We ran r²SCAN+rVV10 on orthorhombic TlNbO2F2 (space group Amm2) and found that its volume is 16.4 Å³ per atom. We ran r2SCAN on tetragonal YAu2O4 (space group I41/a) and found that its volume is 12.9 Å³ per atom. When monoclinic K2Si4O9 (space group C2/m) is calculated with r2SCAN, the volume is 15.6 Å³ per atom. As measured, K2Si4O9 (P63/m) has a volume of 12.00 Å³/atom (diffraction). When TiTaVO6 (space group I41md) is calculated with r²SCAN+U, the volume is 10.9 Å³ per atom. When orthorhombic Fe2Co (space group Cmcm) is calculated with r2SCAN, the volume is 11.5 Å³ per atom. We ran r2SCAN on orthorhombic CdGa3SiP5 (space group C2221) and found that its volume is 20.6 Å³ per atom. We ran HSE06 on CdZnSi2P4 (space group I-4) and found that its volume is 20.1 Å³ per atom. When hexagonal Ta5Se8 (space group P63/mmc) is calculated with r²SCAN+rVV10, the volume is 20.7 Å³ per atom. We ran r²SCAN+U on orthorhombic TlYNi2O7 (space group Imma) and found that its volume is 10.7 Å³ per atom. When Li7Mg6Pd6AgSn7 (space group R3) is calculated with r²SCAN+rVV10, the volume is 17.2 Å³ per atom. When L12 Fe3Ge is calculated with r2SCAN, the volume is 12.3 Å³ per atom. Measurements on Fe3Ge (P63/mmc) find a volume of 12.21 Å³/atom (diffraction). When cubic Th4P3 (space group Pm-3m) is calculated with r2SCAN, the volume is 27.8 Å³ per atom.